Simulation summary

Compound & Space group & Method & Isotropic shear modulus [GPa] & Isotropic Young's modulus [GPa] & Isotropic Poisson's ratio & Elastic constant C11 [GPa] & Elastic constant C12 [GPa] & Elastic constant C13 [GPa] & measured \\
\hline
Be2C & Fm-3m & OFR2 & 222 & 485 & 0.0921 & 562 & 15.8 & 15.8 & Young's modulus 350 GPa (cubic, 293 K), Poisson's ratio 0.1 \\
AlB2-type TiB₂ & P6/mmm & revTPSS & 275 & 614 & 0.116 & 681 & 66.8 & 113 & shear modulus 241 GPa (ceramic, ultrasonic velocity), Young's modulus 583.5 GPa (single crystal, 300 K, rectangular parallelepiped resonance), Poisson's ratio 0.11 (polycrystal), C11 690 GPa (single crystal), C12 48.98 GPa (single crystal, 300 K), C13 95.25 GPa (single crystal, 300 K) \\